First-principles data

compound; symmetry; system; method; remark; formation energy [eV/atom]; measured
Au₇GeSi; #156; -; DFT (PBE); -; 0.09; -
MoTaC₂; #164; -; DFT (PBE); -; -0.10; -
Sc2YN3; Immm; -; r2SCAN meta-GGA; -; -2.10; -
Ba₃SnNb₂O₉; #123; -; r2SCAN+rVV10; doubtful: it includes the strain energy of another functional's geometry; -2.96; -
L10 AuCu; -; -; DFT (PBE); -; -0.06; formation enthalpy = -18 kJ/mol (at 320 K, by liquid tin solution calorimetry)
CuScF₂I₂; #99; -; PET-MAD-S 1.6 (machine-learned potential); doubtful: it includes the strain energy of another functional's geometry; -2.19; -
TbFe2SiC; Cmcm; -; DFT (PBE); -; -0.53; -
TiSb; #194; -; PET-OMat-S (machine-learned potential); -; -0.39; -
MgIn₂S₂Se₂; #5; -; PET-OMat-S (machine-learned potential); -; -0.78; -
Hf₂Ag; #65; -; DFT (PBEsol); -; 0.08; -
MoSn2; I4/mmm; -; DFT (PBE); -; 0.13; -
SnSiSe4; I-4; -; RPBE; doubtful: it includes the strain energy of another functional's geometry; -0.33; -
AlIn₃PSb₃; #160; -; DFT-LDA; -; -0.11; -
Nb₂Se₅; #139; -; DFT (PBE); doubtful: it includes the strain energy of another functional's geometry; -0.29; -
MgTlH3; Pm-3m; -; DFT-LDA; doubtful: it includes the strain energy of another functional's geometry; -0.02; -
NaAgB₂Te₄; #97; -; DFT (PBEsol); -; 0.11; -
Ga₅Sb₄Bi; #8; -; DFT (PBEsol); -; -0.07; -
Pb₂ZrTiO₆; #38; -; DFT (PBE); -; -2.38; -
PbO; #64; -; SevenNet-l3i5 (machine-learned potential); doubtful: it includes the strain energy of another functional's geometry; -1.07; PbO (litharge, P4/nmm): formation enthalpy = -1.126 eV/atom (298 K)
CoNbF₇; #11; -; PBE+U; -; -2.98; -
LaInV₂O₈; #119; -; DFT (PBE); -; -2.43; -
TiSi₂GeO₈; #2; -; r2SCAN meta-GGA; -; -2.71; -
ZnSnS2; P4mm; -; rev-vdW-DF2; -; -0.40; -
Sc₄Ru₂InAl; #47; -; DFT (PBEsol); doubtful: it includes the strain energy of another functional's geometry; -0.57; -
VNbC₂; #166; -; r2SCAN meta-GGA; doubtful: it includes the strain energy of another functional's geometry; -0.60; -
WO₂Te; #123; -; PW91; doubtful: it includes the strain energy of another functional's geometry; -1.38; -
AlCNi3; Pm-3m; -; DFT (PBE); -; -0.20; -
AlTiCN; #123; -; PET-OMat-S (machine-learned potential); -; -0.87; -
B₄N₃P; #38; -; r2SCAN+rVV10; -; -0.62; -
WV₃Si₂Ge₂; #6; -; rSCAN; doubtful: it includes the strain energy of another functional's geometry; -0.13; -
AuAlO₂; #166; initial structure: C2/m; AM05; doubtful: it includes the strain energy of another functional's geometry; -1.87; -
cubic pyrochlore Ca₂Ta₂O₇; -; -; DFT (PBEsol); doubtful: it includes the strain energy of another functional's geometry; -3.07; -